We ran DFT (PBEsol) on MgCd₃Se₃Te (P3m1) (+0.5% uniaxial deformation along [11-20]) and found that its average volume per atom is 29.4 A^3/atom.
We ran rev-vdW-DF2 on rock-salt ZrN (+2.25% uniaxial deformation along [001]) and found that its average volume per atom is 12.3 A^3/atom. Experiment gives unstrained ZrN (Fm-3m) a volume of 11.99 Å³/atom (diffraction).
When La₄N₂Te₃ (Pnnm) is calculated with vdW-DF-cx, the effective mass of electrons is 0.64 m_0.
When Ti₃Zr₂N₅ (R-3m) (biaxially strained by +3% in the (0001) plane, cell otherwise fixed) is calculated with DFT (PBEsol), the ⟨d_NN⟩ is 2.203 Å, the shortest bond length from N to its first coordination sphere is 2.173 Å and the first-shell N bond distance (max.) is 2.274 Å.
When ZnHgO₂ (Cmmm) (+1.2% uniaxial deformation along [100]) is calculated with DFT (PBE), the calculated E_gap is 0.00 eV.
When Ge₂Sc₂Te₅ (P-3m1) (P-3m1-ordered, unlike-pair fraction 14%) is calculated with optB88-vdW (remark: doubtful: it includes the strain energy of another functional's geometry), the heat of formation is -0.73 eV atom⁻¹.
When a freestanding sheet of MoWS₄ (ε_yy = +1.5%, other strain components zero, y in-plane and ⊥ shortest lattice vector) is calculated with DFT (PBE), the calculated E_gap is 0.00 eV.
When Li₃Sb (Fm-3m) (at the lattice parameters of Li₃Bi) is calculated with DFT (PBE), the calculated smallest valence-to-conduction band gap at the same k-point is 1.869 eV. When Li3Sb (Fm-3m) is measured, the smallest direct gap is 3.1 eV (film, optical).